vdW-DF3-opt2 predicts that olivine-type beryllium aluminium oxide has an isotropic shear modulus of 154 GPa, an isotropic Young's modulus of 374 GPa, an isotropic Poisson's ratio of 0.219, an elastic constant C11 of 418 GPa, an elastic constant C12 of 118 GPa and an elastic constant C13 of 105 GPa. When it is measured, the shear modulus is 160 GPa (chrysoberyl, single crystal, 298 K, isotropic average), the Young's modulus is 446 GPa and the Poisson's ratio is 0.3.

DFT-PBE predicts that sodalite-type WAl6Ca4O16 [No. 217] has an elastic constant C33 of 106 GPa, an elastic constant C44 of 51.8 GPa and an elastic constant C66 of 51.8 GPa.

r2SCAN+D3 gives cubic cadmium(II) selenide [No. 216] a volume of 28.4 Å³/atom. In the lab, CdSe (P63mc) shows a volume of 28.05 Å³/atom (diffraction).

r2SCAN0 gives indium trifluoride (InF3) [No. 167] a calculated band gap of 7.82 eV. When InF3 (R-3c) is measured, the band gap is 8.2 eV.

vdW-DF-cx predicts that Nb4GaS8 [No. 216] has an energy of formation of -1.11 eV/atom.

r2SCAN+D3 predicts that rock-salt TiN [Fm-3m] has an elastic constant C33 of 651 GPa, an elastic constant C44 of 182 GPa and an elastic constant C66 of 182 GPa. Experimentally, it has a C44 of 163 GPa (cubic).

DFT-PBEsol predicts that C15 cerium dialuminide has an energy of formation of -0.42 eV/atom. As measured, it has a formation enthalpy of -42 kcal/mol, or -0.607 eV/atom (298 K).

BLYP predicts that Au2Hf [No. 139] has a net moment of 0.00 μB/atom.